DFT results

| formula | space group | system | functional | volume per atom [Å³/atom] | measured |
|---|---|---|---|---|---|
| In₂Ga₂P₃As | No. 160 | +1.5% [0001] uniaxial strain | GFN1-xTB (tight binding) | 24.6 | - |
| ZnSnO₂ | No. 99 | - | vdW-DF-cx | 16.1 | - |
| GaAl₅P₆ | No. 6 | - | GFN1-xTB (tight binding) | 21.6 | - |
| KNa₅S₆ | No. 38 | - | PET-MAD-S 1.6 (machine-learned potential) | 23.7 | - |
| Cu₂HgSiTe₄ | No. 39 | - | PBEsol | 27.4 | - |
| BaCaH4 | Pmn21 | - | PET-OMat-S (machine-learned potential) | 15.4 | - |
| cubic diamond (carbon) | - | - | PBEsol | 5.6 | volume = 5.67 Å³/atom (303 K, diffraction) |
| HfNbO₄ | No. 115 | - | r2SCAN | 10.9 | - |
| Li₂Mg₄CoAu | No. 166 | +1.2% [0001] uniaxial strain | PBEsol | 16.5 | - |
| MgCdInGa₃O₈ | No. 160 | - | PBEsol | 11.6 | - |
| Cu₂InScO₄ | No. 164 | +1.5% (112̄0) biaxial strain | PBE | 13.9 | - |
| Heusler TiFe₂Sn | - | -0.8% (001) biaxial strain | rSCAN | 13.3 | unstrained TiFe2Sn (Fm-3m): volume = 13.96 Å³/atom (diffraction) |
| Ga2AlAs3 | Imm2 | +1.6% uniaxial strain along [010] | SevenNet-0 (machine-learned potential) | 23.9 | - |
| HMnO₂ | No. 14 | - | PET-OMat-S (machine-learned potential) | 9.0 | HMnO2 (Pnma): volume = 8.72 Å³/atom (diffraction) |
| Co₅Pt₂Cu | No. 156 | - | PET-OMat-S (machine-learned potential) | 12.5 | - |
| AlB₅P₆ | No. 189 | - | PBE+D3(BJ) | 16.3 | - |
| rhombohedral barium titanium oxide | - | +1.5% (0001) biaxial strain | MACE-MPA-0 (machine-learned potential) | 13.8 | unstrained BaTiO3 (R3m): volume = 12.83 Å³/atom (diffraction) |
| PtAuNi2Si4 | Pm | - | revPBE | 14.6 | - |
| CaIrO3-type gallia | - | - | SevenNet-0 (machine-learned potential) | 9.6 | Ga2O3 (C2/m): volume = 10.44 Å³/atom (273 K, diffraction) |
| zinc-blende InSb | F-43m | +1% biaxial strain in the (111) plane | PBE+D4 | 35.8 | unstrained InSb (F-43m): volume = 33.85 Å³/atom (diffraction) |
| In3TeSeS | Cm | +2% biaxial strain in the (100) plane | PET-MAD-S 1.6+D3(BJ) (machine-learned potential) | 31.6 | - |
| PdAuSn₈ | No. 21 | - | r2SCAN | 24.8 | - |
| Ge₄S₂SeTe | No. 47 | - | r2SCAN | 22.1 | - |
| InBr (indium(I) bromide) | No. 63 | P = 1.5 GPa | r2SCAN | 30.3 | InBr (Cmcm) at ambient pressure: volume = 32.67 Å³/atom (diffraction) |
| Sc2AlGaO6 | R3 | - | PBE | 10.5 | - |
| K₂SbNbO₆ | No. 123 | -0.8% (001) biaxial strain | PET-OMAD-S (machine-learned potential) | 12.5 | - |
| ScAlO3 | R3c | at 7.5 GPa | rigid-ion Morse (force field) | 9.7 | ScAlO3 (Pnma) at ambient pressure: volume = 9.30 Å³/atom (293 K, diffraction) |
| Ru2NiAl3 | Cmmm | +1.5% biaxial strain in the (001) plane | PBEsol | 13.0 | - |
| Ga₇As₆Sb | No. 119 | - | PBEsol | 23.5 | - |
| NaFeO2 | C2/m | -1.5% biaxial strain in the (001) plane | PET-OMat-S (machine-learned potential) | 10.7 | unstrained NaFeO2 (Pna21): volume = 13.60 Å³/atom (diffraction) |
| Na3As-type rubidium arsenide | No. 194 | -2% (0001) biaxial strain | PBE | 43.5 | - |
| Si₂GeO₆ | No. 5 | -0.75% [100] uniaxial strain | PET-OMAD-S (machine-learned potential) | 13.0 | - |